DFT results

[PBE] Ni2AsI (space group R3m) (remark: without LO-TO splitting): highest zone-center phonon = 265 cm⁻¹
[r2SCAN+rVV10] α-Sn (space group Fd-3m) (remark: without LO-TO splitting): highest zone-center phonon = 194 cm⁻¹; vs experimental value: Sn (alpha-Sn, diamond structure, Fd-3m): highest zone-centre phonon = 197 cm⁻¹ (film, Raman spectroscopy)
[PBE] RbI (space group P63/mmc), at 1 GPa, started as wurtzite (remark: without LO-TO splitting): highest zone-center phonon = 92 cm⁻¹; vs experimental value: RbI (Fm-3m): highest zone-centre phonon = 76 cm⁻¹ (film, far-infrared transmission)
[EAM (force field)] WRe (space group Cmmm) (remark: without LO-TO splitting): highest zone-center phonon = 213 cm⁻¹
[MACE-MPA-0 (machine-learned potential)] Sr2LaNbO6 (space group I4/m) (remark: without LO-TO splitting): highest zone-center phonon = 743 cm⁻¹
[PBEsol] cotunnite (PbCl2) (space group Pnma), -0.8% uniaxial strain along [100] (remark: without LO-TO splitting): highest zone-center phonon = 219 cm⁻¹
[PET-MAD-S 1.6 (machine-learned potential)] InN, -1.5% uniaxial strain along [0001], other dimensions held (remark: without LO-TO splitting): highest zone-center phonon = 579 cm⁻¹; vs experimental value: InN (F-43m): highest zone-centre phonon = 457 cm⁻¹ (film, Raman scattering)
[MACE-MPA-0 (machine-learned potential)] HfSiZr2O8 (space group I-42m) (remark: without LO-TO splitting): highest zone-center phonon = 765 cm⁻¹
[PET-OMat-S (machine-learned potential)] MgZnW2O8 (space group P2) (remark: without LO-TO splitting): highest zone-center phonon = 853 cm⁻¹
[MACE-MPA-0 (machine-learned potential)] SrCaMn2O6 (space group Fm-3m) (remark: not the ground state; without LO-TO splitting): highest zone-center phonon = 548 cm⁻¹
[PBEsol] Li2PdO2 (space group Immm) (remark: without LO-TO splitting): highest zone-center phonon = 608 cm⁻¹
[SevenNet-l3i5 (machine-learned potential)] Sr2GeTiO6 (space group P-3m1) (remark: without LO-TO splitting): highest zone-center phonon = 674 cm⁻¹
[PET-OMAD-S+D3(BJ) (machine-learned potential)] Zn7S4Se3 (space group R3m) (remark: without LO-TO splitting): highest zone-center phonon = 344 cm⁻¹
[LDA] MoCrS4 (space group P-6m2), -1.2% biaxial strain in the (0001) plane (remark: without LO-TO splitting): highest zone-center phonon = 512 cm⁻¹
[GFN1-xTB (tight binding)] WMoS2Se2 (space group P-6m2), -3% biaxial strain in the (0001) plane (remark: doubtful: it relaxed to a cell whose proportions differ from the given one's by over 8%; without LO-TO splitting): highest zone-center phonon = 412 cm⁻¹
[PET-OMAD-S (machine-learned potential)] Ga7AlN2As6 (space group R3) (remark: without LO-TO splitting): highest zone-center phonon = 577 cm⁻¹
[PET-OMAD-S (machine-learned potential)] HfSnO4 (space group P-4m2) (remark: without LO-TO splitting): highest zone-center phonon = 678 cm⁻¹
[PBEsol] Cd2BeS3 (space group P3m1) (remark: without LO-TO splitting): highest zone-center phonon = 597 cm⁻¹
[PBE] AlBN2 (space group P-4m2), +2% biaxial strain in the (100) plane, other dimensions held (remark: without LO-TO splitting): highest zone-center phonon = 895 cm⁻¹
[PET-OMat-S (machine-learned potential)] cubic antiperovskite Ca3SbN, -1% uniaxial strain along [110] (remark: without LO-TO splitting): highest zone-center phonon = 319 cm⁻¹
[PBEsol] NbAs (space group I41md), +1.5% uniaxial strain along [100] (remark: without LO-TO splitting): highest zone-center phonon = 270 cm⁻¹; vs experimental value: unstrained NbAs (body-centred tetragonal, non-centrosymmetric (C4v), I41md): highest zone-centre phonon = 275 cm⁻¹ (single crystal, 300 K, Raman spectroscopy)
[r2SCAN+rVV10] BAs (space group P63/mmc), +0.5% biaxial strain in the (0001) plane (remark: without LO-TO splitting): highest zone-center phonon = 822 cm⁻¹; vs experimental value: unstrained BAs (zinc blende, F-43m): highest zone-centre phonon = 698 cm⁻¹ (single crystal, 294 K, Raman spectroscopy)
[LDA] CsNa4 (space group Immm) (remark: without LO-TO splitting): highest zone-center phonon = 117 cm⁻¹
[PBE] AlN (space group F-43m), -0.8% biaxial strain in the (001) plane (remark: without LO-TO splitting): highest zone-center phonon = 648 cm⁻¹; vs experimental value: AlN (F-43m): highest zone-centre phonon = 646 cm⁻¹ (film, infrared spectroscopic ellipsometry)